DFT results

Measurements on MoWC2 (hexagonal, P-6m2) find a band gap of 0 eV (a metal, no gap). Calculations on MoWC2 (P-3m1) with LDA yield a calculated VBM–CBM gap of 0.00 eV.
As measured, unstrained SiS2 (Ibam) has a volume of 24.65 Å³/atom (diffraction). With LDA, we obtain for orthorhombic SiS2 (Ibam) (+2.4% uniaxial strain along [100]) a V/N of 22.6 Å³/atom.